First-principles data

Cs2Li4Br3Cl3 [I222, #23]
functional: PBEsol
volume: 26.7 Å³/atom

MgCu2VTe4 [I-42m, #121]
functional: PBEsol
remark: without LO-TO splitting
top optical phonon: 285 cm-1

Ni3In2Se2 [R-3m, #166], biaxially strained by -0.75% in the (11-20) plane
functional: PBEsol
volume: 16.5 Å³/atom

TiRhGe [P-62m, #189]
functional: LDA
remark: doubtful: it includes the strain energy of another functional's geometry
energy of formation: -0.80 eV/atom

MgCdSSe [P3m1], +3% biaxial strain in the (0001) plane
functional: GW (G0W0 from r2SCAN)
calculated smallest direct gap: 2.588 eV

Mg3TaIr4 [P4/mmm, #123]
functional: HSE06
remark: doubtful: it includes the strain energy of another functional's geometry
energy of formation: -0.70 eV/atom

BFO [Pm, #6]
functional: r2SCAN+SOC
remark: not the ground state
largest spin moment on one atom: 4.063 μB
largest orbital moment on one atom, in size: 0.015 μB
experiment: BiFeO3 (perovskite, R3c): ordered moment 3.7 μB (for Fe, neutron diffraction)

Sr2Ca2SiGeO8 [C2, #5]
functional: MACE-MPA-0 (machine-learned potential)
volume: 15.0 Å³/atom

PbGe2Te3 [Cm, #8], biaxially strained by +1% in the (001) plane
functional: PBEsol
remark: without LO-TO splitting
top optical phonon: 139 cm-1

Ba3Lu4O9 [R3]
functional: PBEsol
remark: without LO-TO splitting
top optical phonon: 670 cm-1

MgZn6S7 [R3m, #160]
functional: PBEsol
lowest optical phonon at the zone centre (negative if imaginary): 32.96 cm⁻¹
mean lattice thermal conductivity at 300 K: 20.29 W/(m K)
lattice thermal conductivity across the c axis at 300 K: 22.30 W/(m K)
mean lattice thermal conductivity at 300 K with a single isotope of each element: 21.63 W/(m K)

Pd2AuSn2 [P3m1]
functional: r2SCAN-L
energy of formation: -0.32 eV/atom

Rb2MgCdF6 [Fm-3m, #225], biaxially strained by +1.5% in the (001) plane
functional: HSE06
calculated smallest direct gap: 7.256 eV

Pt2CuGa [Pmmm]
functional: r2SCAN
energy of formation: -0.48 eV/atom

Zr3TiBi2P2 [P3m1, #156]
functional: SG4
calculated band gap: 0.00 eV

CaMg2Pt3 [P4/mmm, #123]
functional: r2SCAN
calculated band gap: 0.00 eV

Mg4Cd2TeSe5 [P1, #1]
functional: PBEsol+D3
remark: doubtful: it includes the strain energy of another functional's geometry
energy of mixing from Mg2CdTe3 and Mg2CdSe3 in the Cc structure: 9.367 meV/atom

ordered AlP0.5Sb0.5 [R3m, #160]
functional: PBEsol
volume: 24.6 Å³/atom

CuHf2Sb3 [P-4m2]
functional: PBEsol
density of states within about 0.2 eV of the Fermi level: 0.562 states/eV per atom
shear modulus (Hill average): 52.52 GPa
Young's modulus (Hill average): 135.4 GPa
elastic constant C11: 157.9 GPa
elastic constant C12: 85.38 GPa
elastic constant C13: 74.56 GPa

Cs3KAuCl3 [P4/mmm, #123]
functional: BEEF-vdW
energy of formation: -1.70 eV/atom

TaRu2Al [I-4m2, #119]
functional: r2SCAN
resistivity times mean free path, ρλ (in the basal plane): 13.03 10⁻¹⁶ Ω m²
resistivity times mean free path, ρλ (along c): 11.11 10⁻¹⁶ Ω m²

SiGeN2O [P1, #1], biaxially strained by -0.75% in the (001) plane
functional: r2SCAN
lowest optical phonon at the zone centre (negative if imaginary): 151.6 cm⁻¹

SrNi2F6 [P-31m, #162]
functional: r2SCAN0
calculated band gap: 7.84 eV

MgCd3S2Se2 [R3m], +2% biaxial strain in the (0001) plane
functional: HSE06
volume: 21.5 Å³/atom

W2RuNi [Pmm2, #25]
functional: SOGGA11
calculated band gap: 0.00 eV

Al5P2Sb2As [P1]
functional: HSE06
calculated band gap: 1.81 eV

Cs2HgPbSe4 [I-4, #82]
functional: LDA
remark: without LO-TO splitting
top optical phonon: 201 cm-1

Ta3In [P4/mmm, #123]
functional: HSE06
density of states within about 0.2 eV of the Fermi level: 0.399 states/eV per atom
mean Fermi velocity: 4.805 10⁵ m/s

MnAlSn [I4mm, #107]
functional: HSE06
calculated smallest direct gap: 1.989 eV

VMoGe4 [C2/m, #12]
functional: r2SCAN+SOC
volume: 14.8 Å³/atom

Ti2BTe [R-3m]
functional: PBEsol
bulk modulus: 129 GPa

Ca3SiO [Imma, #74], biaxially strained by +2% in the (001) plane
functional: HSE06
lattice constant a: 6.778 Å
lattice constant b: 9.588 Å
lattice constant c: 6.611 Å
density: 2.540 g/cm³
mean distance to the nearest neighbour: 2.526 Å
shortest distance from Ca to its first shell of neighbours: 2.374 Å
experiment: Ca3SiO (Imma): a = 6.668, b = 9.43, c = 6.668 Å (single crystal, 295 K, single-crystal XRD, on the paper's own axes)